Calculated properties

Task: estimate the r²SCAN+rVV10 result for triclinic AuSb<sub>2</sub>F<sub>12</sub> [P-1, No. 2].
Answer: isochoric specific heat at 298 K 0.456 J/(g K)

Task: estimate the r2SCAN result for LaAl(PO4)2 [P-3] (at 600 K).
Answer: lattice thermal conductivity 2.0 W/(m K), isotopically pure lattice thermal conductivity 2.0 W/(m K), lattice thermal conductivity in 100 nm grains 1.9 W/(m K), lattice thermal diffusivity 0.65 mm²/s, isochoric heat capacity 3.06 MJ/(m³ K) and heat capacity weighted anharmonic linewidth percent of frequency 7.1

Q: What does r2SCAN give for tetragonal AlMg<sub>2</sub>AgS<sub>4</sub> [I-42m, No. 121] (remark: signs depend on the cell's orientation)?
A: The piezoelectric strain coefficient (d14) is -9.8 pC/N and the piezoelectric strain coefficient (d36) is -7.3 pC/N.

Task: estimate the r²SCAN with spin–orbit coupling result for electrons in X2-Lu2SiO5 [C2/c].
Answer: highest power factor over relaxation time (300 K) 2.8 ×10¹⁰ W/(m K² s), highest power factor over relaxation time (600 K) 7.7 ×10¹⁰ W/(m K² s) and highest power factor over relaxation time (900 K) 14 ×10¹⁰ W/(m K² s)

Task: estimate the r²SCAN+rVV10 result for orthorhombic Ca<sub>3</sub>Se<sub>2</sub>S [Immm, No. 71].
Answer: highest phonon frequency 309 cm-1, highest longitudinal phonon frequency at gamma 309 cm-1, mean phonon frequency 170 cm-1, Debye temperature of the mean phonon frequency 327 K, widest phonon gap 0 cm-1 and zero point energy 31.7 meV/atom

Q: What does r²SCAN+rVV10 and r²SCAN give for γ′-GaSe?
A: The electron Frohlich coupling is 0.267, the electron polaron binding is 8.2 meV, the electron polaron mass is 0.15 m_e, the hole Frohlich coupling is 0.541, the hole polaron binding is 17 meV and the hole polaron mass is 0.36 m_e.

Q: What does r2SCAN give for LaNbO4 [P2/c]?
A: The calculated band gap is 3.9 eV.
Experimentally, LaNbO4 (monoclinic fergusonite, C2/c) has a band gap of 4.35 eV (powder, UV-vis diffuse reflectance).

Q: What does r²SCAN with spin–orbit coupling give for electron transport in orthorhombic Ba<sub>3</sub>Sb<sub>2</sub>O [Pbam, No. 55] (remark: The undoped crystal's own electrons and holes change the coefficient by 10 μV/K or more up to 10¹⁸ per cm³ at 600 K and up to 10¹⁹ at 900 K, and the second set's often at heavier doping and lower temperature too. Those values hang on the gap, and on giving electrons and holes the same relaxation time. r2SCAN usually makes a gap too narrow. HSE06 gives these bands a gap of 0.90 eV)?
A: The Seebeck coefficient at 300 K (doping 1e+18 per cm³) is -564 μV/K, the Seebeck coefficient at 300 K (doping 1e+19 per cm³) is -366 μV/K, the Seebeck coefficient at 300 K (doping 1e+20 per cm³) is -175 μV/K and the Seebeck coefficient at 300 K (doping 1e+21 per cm³) is -54 μV/K.

Q: What does r2SCAN give for orthorhombic In<sub>2</sub>RhBa [Cmcm, No. 63]?
A: The vibrational free energy (50 K) is 17 meV/atom, the vibrational free energy (100 K) is 10 meV/atom, the vibrational free energy (200 K) is -20 meV/atom, the vibrational free energy (298 K) is -62 meV/atom, the vibrational free energy (600 K) is -234 meV/atom and the vibrational free energy (1000 K) is -523 meV/atom.

Q: What does r²SCAN+U give for rhombohedral Cr<sub>2</sub>MnNiO<sub>6</sub> [R3, No. 146]?
A: The rms displacement at 298 K (O, c) is 0.065 Å and the rms displacement at 298 K (O, perpendicular to c) is 0.062 Å.

Task: estimate the r²SCAN with spin–orbit coupling result for holes in Be4TeO7 [F-43m].
Answer: Seebeck coefficient at 900 K (doping 1e+18 per cm³) 853 μV/K, Seebeck coefficient at 900 K (doping 1e+19 per cm³) 655 μV/K, Seebeck coefficient at 900 K (doping 1e+20 per cm³) 457 μV/K and Seebeck coefficient at 900 K (doping 1e+21 per cm³) 259 μV/K

Q: What does r2SCAN give for the Zn 2p core level of SrZnO2 [Pnma] (reference: zinc, in space group 194)?
A: The binding energy from the valence band top is 1020.00 eV, the binding energy shift is -1.80 eV, the initial state part of the shift is -3.68 eV and the screening part of the shift is 1.88 eV.

Q: What does HSE06 with spin–orbit coupling give for electron transport in monoclinic Zn<sub>2</sub>P<sub>2</sub>S<sub>6</sub> [C2/m, No. 12]?
A: The Seebeck coefficient at 600 K (doping 1e+18 per cm³) is -467 μV/K, the Seebeck coefficient at 600 K (doping 1e+19 per cm³) is -276 μV/K, the Seebeck coefficient at 600 K (doping 1e+20 per cm³) is -143 μV/K and the Seebeck coefficient at 600 K (doping 1e+21 per cm³) is -117 μV/K.

Task: estimate the PBEsol on HSE06 bands result for electron transport in wurtzite BeO.
Answer: drift mobility at 300 K (a) 460 cm²/(V s) and drift mobility at 300 K (c) 450 cm²/(V s)

Task: estimate the r2SCAN result for monoclinic Nd<sub>3</sub>Si<sub>2</sub>O<sub>8</sub>Cl [C2/c, No. 15] (T/K = 600).
Answer: median free path (heat carriers) 3.0 nm, median speed (heat carriers) 2.4 km/s and median lifetime (heat carriers) 1.4 ps

Q: What does r²SCAN with spin–orbit coupling give for electrons in RbTlO2 [R-3m]?
A: The highest power factor over relaxation time (300 K) is 2.3 ×10¹⁰ W/(m K² s), the highest power factor over relaxation time (600 K) is 6.2 ×10¹⁰ W/(m K² s) and the highest power factor over relaxation time (900 K) is 11 ×10¹⁰ W/(m K² s).